Computed values

When PON (alloy, I-42d) is measured, the formation enthalpy is -371.7 kJ/mol (298 K, high-temperature solution calorimetry in sodium molybdate melt). With HSE06, we obtain for PON (Pna21) a ΔE_f of -1.21 eV atom⁻¹. With r²SCAN, we obtain for CoIrB2 (Pmc21, no. 26) a solar absorptivity of a planar surface of 43 %, a LSPR quality factor −ε′/ε″ (λ = 450 nm) of 0.04, a reflectivity at 450 nm of 54 % and a 450 nm reflectivity contrast between light polarizations of 22 points. Calculations on Sr2CdP2 (Pmmn) with DD-r2SCANH with spin-orbit coupling yield an E_g^dir − E_g (DD-r2SCANH) of 0.00 eV. With PBEsol, we obtain for Sc2IrPd (Fm-3m, no. 225) an electron-phonon resistivity at 300 K along the direction of highest conductivity of 6.48 μΩ cm, a ρ_max/ρ_min over crystal directions of 1.00, a resistivity due to phonon scattering at 77 K, calculated with Ziman's formula of 1.09 μΩ cm, a relative temperature coefficient of the electron-phonon resistivity, d(ln ρ)/dT, at 300 K of 0.36 % per K, a Drude transport lifetime τ_tr at T = 300 K of 22.9 fs and a DFT-PBEsol intraband plasma frequency of 5.74 eV. With r2SCAN+rVV10, we obtain for CdTaVO6 (Cm, no. 8) a minimum optical vibrational frequency of 44 cm^-1, a maximum zone-center phonon frequency with LO-TO splitting of 930 cm^-1, a total bandwidth of hyperbolic dispersion of 657 cm^-1 and a frequency of the softest polar mode of 44 cm^-1. With r2SCAN+rVV10 with independent particles and HSE06's gap, we obtain for Mo2Se3S (P3m1) (gap: HSE06, wavelength: 589, thickness: 500) a high-frequency dielectric constant ε_∞ in the independent-particle approximation of 12.90. With HSE06, we obtain for Pb3(AsO4)2 (lead(II) arsenate) (R-3m, no. 166) a calculated lowest direct bandgap of 4.44 eV. With DD-r2SCANH with spin-orbit coupling, we obtain for cubic BaSnO3 (Pm-3m) an E_g^dir − E_g (DD-r2SCANH) of 0.38 eV. With r²SCAN, we obtain for ZnIn2SeS3 (P21/m) a ΔE_f of -0.80 eV atom⁻¹. Calculations on ZrSnPo (P4/nmm, no. 129) with r²SCAN yield an electron-phonon resistivity at 300 K along the direction of highest conductivity of 26.67 μΩ cm, a ρ_max/ρ_min over crystal directions of 7.35, a Ziman resistivity ρ_e-ph at T = 77 K (r²SCAN) of 6.31 μΩ cm, a temperature coefficient of the phonon-limited resistivity at 300 K in r2SCAN of 0.36 % per K, a Drude relaxation time at 300 K (r2SCAN) of 33.1 fs and a plasma energy ħω_p (r2SCAN) of 1.99 eV. Calculations on B2 LiHg with r2SCAN+rVV10, from the optical spectrum yield a ħω_p (Drude) of 8.53 eV. With r2SCAN+D4, we obtain for Nb2SeSCl2 (P3m1, no. 156) a calculated bandgap energy of 0.63 eV. Calculations on PdSe2Br6 (C2/m) with rev-vdW-DF2 yield a ΔE_f of -0.12 eV atom⁻¹. Calculations on LiLa2Mg3 (P63/mmc, no. 194) with r²SCAN yield an average volume per atom of 28.0 A^3/atom. With HSE06, we obtain for KBi3O6 (R3) a calculated bandgap energy of 1.71 eV. Calculations on CoPtCu2Au7O2 (P3m1, no. 156) (wavelength: 633, thickness: 10) with r2SCAN+rVV10 yield a CIELAB chroma of 12, a solar absorptivity of a planar surface of 30 %, a T_vis (daylight, 10 nm thick film) of 44 %, a width of the spectral range with hyperbolic behavior of 0.20 eV and a 633 nm reflectivity contrast between light polarizations of 9 points. With time-dependent LDA, we obtain for Li2BeCl4 (I-42m) a TDDFT principal electron energy-loss peak position of 20.0 eV. Calculations on Cd2InAlS4 (I-42m) with HSE06 yield a ΔE_f of -0.75 eV atom⁻¹. Calculations on Ba2Cd (I4/mmm, no. 139) (wavelength: 633, thickness: 10) with r2SCAN, from the optical spectrum yield a ħω_p (Drude) of 3.39 eV. With r²SCAN, we obtain for SrAlSi (P-6m2) a solar absorptivity of a planar surface of 58 %, a LSPR quality factor −ε′/ε″ (λ = 800 nm) of 0.00, a reflectivity at 800 nm of 32 %, a T_vis (daylight, 10 nm thick film) of 42 % and a 800 nm reflectivity contrast between light polarizations of 20 points. With r²SCAN, we obtain for KVO2(OH)2 (potassium dihydrogen vanadate) (Fdd2, no. 43) a magnetic moment per atom of 0.00 μB/atom. Calculations on LuHf2Nb3In2 (P4/mmm, no. 123) with anisotropic Eliashberg theory in PBEsol yield a critical temperature within the anisotropic Migdal–Eliashberg formalism of 7.8 K. With r²SCAN, we obtain for BaW2P2 (I4/mmm, no. 139) a magnetic moment per atom of 0.00 μB/atom. With PBEsol with the coupling to phonons, we obtain for Pd2ZnSb (Fm-3m, no. 225) a linear specific heat coefficient of 4.98 mJ/(mol K²). Calculations on CsK4LiSb2 (P63/mmc) with r2SCAN+rVV10 with independent particles and HSE06's gap, where absorption reaches 1 per μm yield an E(α = 1 μm⁻¹) of 1.41 eV. Calculations on Na2InAlS4 (I-4) with HSE06 yield a calculated bandgap energy of 3.78 eV. With r2SCAN+rVV10, we obtain for Li2Tl2Sn7Se9 (Imm2) a theoretical density of 6.20 g/cm3, a formation energy with respect to competing phases of 46 meV per atom, a cohesive energy (E_coh) of 3.39 eV atom⁻¹ and an electronic density of states at the Fermi level N(E_F) of 0.00 per eV per atom. With r²SCAN, we obtain for MgB2N2 (P63/mmc, no. 194) a theoretical density of 3.41 g/cm3 and a cohesive energy (E_coh) of 5.44 eV atom⁻¹. As measured, BaO (NaCl type, Fm-3m) has a smallest direct gap of 3.98 eV (single crystal, 2 K, direct gap at X point). As measured, BaO (halite, Fm-3m) has a density of 6.09 g/cm³ (calculated from molar volume). Calculations on NiAs-type barium oxide with HSE06 yield a calculated lowest direct bandgap of 3.91 eV, a theoretical density of 6.05 g/cm3 and a formation energy with respect to competing phases of 127 meV per atom. With PBEsol, fully quasi-harmonic, we obtain for Ag6ZnGa (Fm-3m) a mean linear thermal expansion coefficient at 300 K (full QHA, PBEsol) of 24.5 10⁻⁶/K. With r2SCAN, for the best-conducting or the mean polarisation, we obtain for A15 Mo3Si (Pm-3n) (remark: above a zero of ε1 at 1.37 eV that is too damped to count) a first plasmon energy E_p (best-conducting or mean polarisation) of 23.48 eV. Calculations on BaPoI (P4/nmm, no. 129) with r2SCAN+rVV10 yield a ΔE_f of -1.68 eV atom⁻¹.